Crystal, Symmetry, Case, Functional, Theoretical Eg [eV], measured
KCr2F6, I-4m2, -, r²SCAN+U, 0.31, -
CrVO4, Cmmm, -, DFT (PBE), 0.00, CrVO4 (phase II): band gap = 2.6 eV
LaAuSb₂, No. 129, -, HSE06 hybrid DFT, 0.00, "band gap = 0 eV (a metal, no gap)"
K₂Se₃, No. 62, -, DD-r²SCANH with spin-orbit coupling, 2.16, -
Bi₂CoIrSe₂, No. 4, -, HSE06 hybrid DFT, 0.87, -
Pb₂YF₇, No. 1, -, r²SCANh, 5.72, -
CsYCd₃S₅, No. 160, -, HSE06 hybrid DFT, 2.67, -
Ca₂FeCrO₆, No. 14, -, r2SCAN meta-GGA, 0.00, -
GdFeO3-type BiNiO₃, -, -, r²SCAN+U, 0.00, "BiNiO3 (triclinic distorted perovskite, P-1): band gap = 1.1 eV (powder, soft X-ray emission and absorption)"
LiScSnO₄, No. 74, -, HSE06 hybrid DFT, 4.64, -
Tl₃TaO₄, No. 31, -, HSE06 hybrid DFT, 3.59, -
CaNi2Sn2, P4/nmm, -, r2SCAN meta-GGA, 0.00, -
Ac₂S₃, No. 62, -, r²SCAN+rVV10, 1.46, -
LuAcCl₆, No. 84, -, HSE06 hybrid DFT, 5.82, -
beta-NaFeO₂, -, -, PBE0, 5.38, -
NbMoO₃Cl₅, No. 8, -, r²SCAN+rVV10, 2.54, -
Li2Mo2O7, C2, -, HSE06 hybrid DFT, 5.47, -
HgCd(CN)₄, No. 215, -, HSE06 hybrid DFT, 7.47, -
beta-NaFeO2-type MgSiN₂, -, start: r²SCAN, GW (G0W0 from r²SCAN), 6.28, band gap = 5.6 eV (X-ray emission and absorption)
Ba₂MgPuO₆, No. 225, -, HSE06 hybrid DFT, 2.72, -
TlSrI₃, No. 62, -, r²SCAN+rVV10, 3.07, -
La(SO4)I, P-1, start: HSE06, GW (G0W0 from HSE06), 5.34, -
cubic BaF₂, -, -, DD-RSH-CAM with spin-orbit coupling, 12.42, band gap = 10.6 eV
Pa₂Os₂Ir₄B, No. 139, -, r2SCAN meta-GGA, 0.00, -
Li3PtBi, R3m, -, r2SCAN meta-GGA, 0.00, -
Cs₂TiS₃, No. 63, -, r²SCANh, 2.25, -
MnAlSb₂O₆, No. 1, -, r²SCAN+rVV10, 0.90, -
SbSe₂I₇, No. 11, -, HSE06 hybrid DFT, 1.09, -
Ca2AuZnGe2, Pmc21, -, DFT (PBE), 0.00, -
MnTcO4, I41md, -, r2SCAN meta-GGA, 0.00, -
Y₂BrCl₂, No. 12, -, HSEsol, 1.20, -
CaPtB, P213, -, DFT (PBE), 0.00, -